crystal	space group	case	theory	remark	result	measured
Ba3SnO5	P-43m	-	rigid-ion Morse (force field)	doubtful: the cell is unstable against strain in DFT	polycrystalline longitudinal sound velocity 3.769 km/s; transverse elastic wave velocity in the polycrystal 1.806 km/s; Debye temperature from elastic wave velocities 216.7 K	-
Co₂Al₃	I4/mmm	at p = 4.5 GPa	PET-OMat-S (machine-learned potential)	-	mean atomic volume 12.1 Å3/atom	-
VCu3	Pm-3m	-	GGA-PBEsol	-	formation energy 0.25 eV atom⁻¹	-
CH3GeNO	Pnma	-	SCAN+rVV10	-	calculated min. direct gap 5.433 eV	-
Al₄GaN₅	I4̄	-	GGA-PBEsol	-	formation energy -1.32 eV atom⁻¹	-
PbHg₄S₅	I4/mmm	cell parameters taken from PbCd₄S₅	vdW-DF	-	DOS near EF (about ±0.2 eV) 0.291 states/eV per atom	-
SrMg₂Ir₄Si₄	I4̄2m	uniaxial [100] strain of -1%	SCAN	-	DOS near EF (about ±0.4 eV) 0.386 states/eV per atom	-
Mo₂O₂ICl₇	P1	-	GLLB-SC	doubtful	direction-averaged hole mass mh (harmonic mean) 3.417 m₀	-
IrPb₂	Fm3̄m	-	vdW-DF2	-	bulk modulus B0 64 GPa	-
Ga₄AlSb₅	Cm	uniaxial [0001] strain of +0.75%	r²SCAN	-	total energy per atom referenced to zero strain 0.483 meV per atom; uniaxial stress σ (positive in tension) 0.749 GPa	-
CdCu₇O₈	P3m1	-	GGA-PBEsol	-	DOS near EF (about ±0.4 eV) 1.034 states/eV per atom	-
Hg₄SSeTe₂	Ama2	-	GGA-PBEsol	-	mean atomic volume 30.8 Å3/atom	-
CoNi₂In₄	R3̄m	-	r²SCAN	-	net spin moment 0.30 μB/atom	-
Zn₂SnSiO₆	R3	-	r²SCAN	-	formation energy -2.02 eV atom⁻¹	-
TaMnIr₂	P4/mmm	magnetic ordering: UUD	BLYP	doubtful	ΔE vs. the calculation with initially parallel spins 31.19 meV per Mn atom	-
VMoPt₈	P4/m	-	r2SCAN+rVV10	-	DOS near EF (about ±0.2 eV) 1.031 states/eV per atom	-
vanadium disulfide	Fmm2	-	PBEsol+SOC	-	net spin moment 0.25 μB/atom	-
NaTaO3	Pm-3m	on the lattice of NaUO3	HSE	doubtful	direction-averaged hole mass mh (harmonic mean) 1.691 m₀	-
Ba4YSbS8	Cmmm	-	r²SCAN	-	density 4.184 g cm⁻³; average nearest-neighbor distance 2.681 Å; unit-cell edge length a 7.120 Å; b lattice parameter 15.88 Å; length of lattice vector c 7.134 Å; average distance from the S site to its first coordination shell 2.614 Å	-
zirconium diselenide	P4/nmm	-	DFT-LDA	-	DOS near EF (about ±0.2 eV) 0.129 states/eV per atom	-
SrCu₂O₃	Pmmn	+1.6% equibiaxial strain in (010)	HSE	-	DOS near EF (about ±0.4 eV) 0.199 states/eV per atom	-
HfMn₃Ga₈	P3m1	-	PBEsol+DMFT	-	largest persistent d-electron local moment in the paramagnet 3.642 μ_B; largest instantaneous d-shell magnetic moment 3.764 μ_B	-
silica	P2₁	-	HSE	-	calculated min. direct gap 7.454 eV	SiO2 (P42/mnm): optical gap 8.75 eV (single crystal, 290 K, optical absorption threshold)
LaPtGaSi	Cmcm	-	HSE	-	formation energy -1.12 eV atom⁻¹	-
MgV₂Se₄	C2/m	-	PBEsol+DMFT	-	largest persistent d-electron local moment in the paramagnet 1.003 μ_B; largest instantaneous d-shell magnetic moment 2.061 μ_B; quasiparticle mass enhancement factor m*/mb 2.223	-
K2MoOCl5	I4mm	-3% uniaxial strain along [100], other dimensions held	GGA-PBEsol	-	direction-averaged hole mass mh (harmonic mean) 1.855 m₀; largest single-site spin moment (m_max) 0.805 μ_B; total energy per atom referenced to zero strain 2.340 meV per atom; uniaxial stress σ (positive in tension) -0.922 GPa	-
TaCo₂In	P4/mmm	-	PBEsol+SOC	-	DOS near EF (about ±0.2 eV) 0.807 states/eV per atom; largest single-site spin moment (m_max) 0.578 μ_B; max. abs. orbital moment on a single atom 0.038 μ_B	-
NbSnPtSe₆	R3	-	r2SCAN+rVV10	-	mean atomic volume 24.5 Å3/atom	-
Sc₂CrCo₉	P4/mmm	-	PBEsol+DMFT	-	largest persistent d-electron local moment in the paramagnet 0.628 μ_B; largest instantaneous d-shell magnetic moment 2.052 μ_B; quasiparticle mass enhancement factor m*/mb 1.821	-
In₃Se	R3̄m	-	GGA-PBEsol	-	formation energy -0.20 eV atom⁻¹	-
Mg5Pd4Co	P4/mmm	-	MACE-MPA-0 (machine-learned potential)	-	formation energy -0.55 eV atom⁻¹	-
In₃Al₃PSb₅	Pmm2	cell parameters taken from In₃Ga₃PSb₅	GGA-PBEsol	-	average nearest-neighbor distance 2.846 Å; average distance from the Al site to its first coordination shell 2.952 Å	-